{"formula": "Mg₂CaSb₂O₈", "sg": "P-3", "xc": "MACE-MPA-0 (machine-learned potential)", "bulk modulus K [GPa]": 69}
{"formula": "Zn₄SSe₃", "sg": "I-42m", "case": "uniaxial strain ε = +2% along [001]", "xc": "r²SCAN", "min. optical phonon freq. at Γ (imag. as negative) [1/cm]": 75.69, "orientationally averaged electronic relative permittivity ε_r,∞": 6.168, "static refractive index n(0) averaged over directions": 2.484}
{"formula": "SnZnSe2", "sg": "R3m", "case": "at 2 GPa", "xc": "rVV10", "atomic volume [Å3/atom]": 26.8}
{"formula": "Al₄N₃Sb", "sg": "Pmm2", "xc": "LDA", "formation energy from the elements [eV atom⁻¹]": -1.04}
{"formula": "Co₅Cu", "sg": "P-62m", "xc": "PET-OMat-S (machine-learned potential)", "G_Hill [GPa]": 82.64, "Hill Young's modulus E_H [GPa]": 214.7, "C11 [GPa]": 298.0, "C12 [GPa]": 138.4, "C13 [GPa]": 96.45, "C33 [GPa]": 341.5}
{"formula": "HfSeTe", "sg": "P3m1", "case": "at 6 GPa", "xc": "r²SCAN+D3(BJ)", "min. optical phonon freq. at Γ (imag. as negative) [1/cm]": 29.35}
{"formula": "Mo₄B₂SnGe", "sg": "P-6m2", "xc": "HSE06", "calculated energy band gap [eV]": 0.00}
{"formula": "Fe₇Pd₂", "sg": "P-31m", "case": "same cell size and shape as Co₂Fe₇", "xc": "r²SCAN", "remark": "doubtful: the cells may be in different spin or electronic states, so their differences needn't come from the stated change", "mean bond length between the Pd site and its 12 nearest neighbours [Å]": 2.423}
{"formula": "LaRbF₄", "sg": "P4/mmm", "xc": "HSE06", "calculated energy band gap [eV]": 8.60}
{"formula": "Na₃FrI₄", "sg": "Cmmm", "xc": "r²SCAN", "m_e* [m₀]": 0.32}
{"formula": "YSeO", "sg": "Cmce", "case": "same cell size and shape as YSO", "xc": "r²SCAN", "calculated minimum direct energy gap [eV]": 1.829}
{"formula": "ZrSSe", "sg": "Pnma", "xc": "r²SCAN", "unit-cell parameter a [Å]": 9.831, "b lattice parameter [Å]": 3.934, "lattice parameter c [Å]": 6.799, "mass per unit volume [g/cm^3]": 5.109, "avg. NN distance r_NN [Å]": 2.646}
{"formula": "ZnZr₂ScN", "sg": "P4/mmm", "xc": "HSE06", "remark": "without LO-TO splitting", "highest phonon wavenumber at q = 0 (without LO–TO splitting) [1/cm]": 585}
{"formula": "Cu₃AuLi₂", "sg": "P4/mmm", "xc": "HSE06", "remark": "without LO-TO splitting", "highest phonon wavenumber at q = 0 (without LO–TO splitting) [1/cm]": 425}
{"formula": "SiSb₂S₄", "sg": "R-3m", "xc": "LDA", "remark": "doubtful: it includes the strain energy of another functional's geometry", "formation energy from the elements [eV atom⁻¹]": -0.34}
{"formula": "CuFeHf₂", "sg": "Fm-3m", "xc": "r²SCAN", "remark": "without LO-TO splitting", "highest phonon wavenumber at q = 0 (without LO–TO splitting) [1/cm]": 173}
{"formula": "YInSc2Al2N6", "sg": "Cm", "xc": "SCAN+rVV10", "remark": "doubtful: it includes the strain energy of another functional's geometry", "alloy formation enthalpy from the C2/m parent compounds YScAlN₃ and InScAlN₃ [meV atom⁻¹]": -0.520}
{"formula": "Zr₂HfS₂Se₄", "sg": "P3m1", "case": "under an applied pressure of 3 GPa", "xc": "LDA", "remark": "doubtful: the gap is so narrow that the bands may be crossed or inverted", "calculated minimum direct energy gap [eV]": 0.836}
{"formula": "Be₄Te₃Se", "sg": "Amm2", "xc": "r²SCAN", "unit-cell parameter a [Å]": 3.930, "b lattice parameter [Å]": 9.630, "lattice parameter c [Å]": 9.409, "mass per unit volume [g/cm^3]": 4.642, "avg. NN distance r_NN [Å]": 2.349}
{"formula": "ZnCuHf₄", "sg": "P4/mmm", "xc": "r²SCAN", "min. optical phonon freq. at Γ (imag. as negative) [1/cm]": 61.39}
{"formula": "Rh₄NbTa₃", "sg": "I4/mmm", "xc": "r²SCAN", "mass per unit volume [g/cm^3]": 13.93, "avg. NN distance r_NN [Å]": 2.783, "unit-cell parameter a [Å]": 5.708, "lattice parameter c [Å]": 7.666, "mean bond length between the Nb site and its 12 nearest neighbours [Å]": 2.807}
{"formula": "Ni₄CdSc", "sg": "F-43m", "case": "uniaxial strain ε = +2% along [001]", "xc": "PBEsol", "min. optical phonon freq. at Γ (imag. as negative) [1/cm]": 128.7}
{"formula": "MgCuAl", "sg": "Cmcm", "xc": "EAM (force field)", "atomic volume [Å3/atom]": 17.4}
{"formula": "ZnHf₂N", "sg": "P6₃/mmc", "xc": "CHGNet 0.3.0 (machine-learned potential)", "remark": "without LO-TO splitting", "highest phonon wavenumber at q = 0 (without LO–TO splitting) [1/cm]": 475}
{"formula": "Mn₂TbSi₂", "sg": "I4/mmm", "observed": "ordered moment 8.9 μB (for Tb, 4.2 K, neutron powder diffraction)", "xc": "PBEsol+SOC", "remark": "not the ground state", "average DOS within approximately ±0.4 eV of the Fermi level [states/eV per atom]": 1.577, "largest on-site spin moment [μB]": 5.735, "maximum on-site orbital magnetic moment (absolute value) [μB]": 1.592}
{"formula": "CrS", "sg": "P6₃/mmc", "xc": "r²SCAN+rVV10", "remark": "not the ground state; doubtful", "mean carrier speed at the Fermi energy [10⁵ m/s]": 2.941}
{"formula": "HfNi₂As₂", "sg": "P-3m1", "xc": "PET-OMat-S (machine-learned potential)", "remark": "without LO-TO splitting", "highest phonon wavenumber at q = 0 (without LO–TO splitting) [1/cm]": 284}
{"formula": "WSi5C6", "sg": "P3m1", "xc": "HISS", "calculated energy band gap [eV]": 0.00}
{"formula": "PdAl2", "sg": "Fm-3m", "xc": "LDA", "average DOS within approximately ±0.2 eV of the Fermi level [states/eV per atom]": 0.381, "mean carrier speed at the Fermi energy [10⁵ m/s]": 10.59}
{"formula": "Ga₂Ru₃Ta", "sg": "P4/mmm", "xc": "PBEsol", "atomic volume [Å3/atom]": 14.1}
{"formula": "TlK₂CsF₄", "sg": "Cm", "xc": "PBEsol", "longitudinal wave speed c_L in a polycrystal [km s⁻¹]": 2.766, "polycrystalline transverse sound velocity [km s⁻¹]": 1.339, "Debye temperature from elastic constants [K]": 160.1}
{"formula": "LiIrSe2", "sg": "R-3m", "xc": "MACE-MPA-0 (machine-learned potential)", "remark": "without LO-TO splitting", "highest phonon wavenumber at q = 0 (without LO–TO splitting) [1/cm]": 204}